First-principles data

monoclinic Pd5NiGe4 in Pm, no. 6, uniaxially strained by -0.75% along [100] by HSE12s -> calculated band gap 0.00 eV
Sc2CF2 in R-3m, +1.5% shear strain between [11-20] and [0001] by HSE06+D3(BJ) -> calculated band gap 1.83 eV
C14H18Br2At2N2 in P-1, at 1.5 GPa by HSE06 -> calculated band gap 3.44 eV
rhombohedral TlFeH6 in R-3, no. 148 by PBEsol (remark: not the ground state) -> calculated band gap 0.00 eV
orthorhombic GaB3N4 in Imm2, no. 44, at 2 gigapascals by HSE06@PBE -> calculated band gap 2.69 eV
monoclinic Au3Ni4In2 in C2/m, no. 12, (001) biaxial strain, ε_∥ = +2%, ε_⊥ = 0 by r2SCAN -> calculated band gap 0.00 eV
hexagonal AlSe2 in P63/mmc, no. 194 by r2SCAN+D3(BJ) -> calculated band gap 0.00 eV
Y3GaO6 in Cmc21 by mBJ -> calculated band gap 5.96 eV [observed: band gap = 5.49 eV (powder, UV-visible absorption)]
thortveitite-type indium digermanate in C2/m, no. 12 by HSE06 -> calculated band gap 3.90 eV [observed: band gap = 4.43 eV]
rhombohedral carbonyl sulphide (COS) in R3m, no. 160 by r2SCAN+D3(BJ) -> calculated band gap 5.11 eV
monoclinic Zr2WTiTe8 in C2/m, no. 12, under biaxial strain of -1.5% in the (100) plane by r2SCAN+rVV10 -> calculated band gap 0.00 eV
orthorhombic CH3BrClF in Pnma, no. 62 by r2SCAN+rVV10 -> calculated band gap 2.91 eV
monoclinic C3ClN in P21/m, no. 11, at 4.5 gigapascals by DSH -> calculated band gap 5.46 eV
orthorhombic Ba3SiAlSn2 in Imm2, no. 44 by HISS+SOC -> calculated band gap 0.00 eV
TiMnTe4 in P-3m1, +3% biaxial strain in the (0001) plane by HSE06 -> calculated band gap 0.00 eV
WCrNi in Imma, -1% biaxial strain in the (010) plane by PBEsol -> calculated band gap 0.00 eV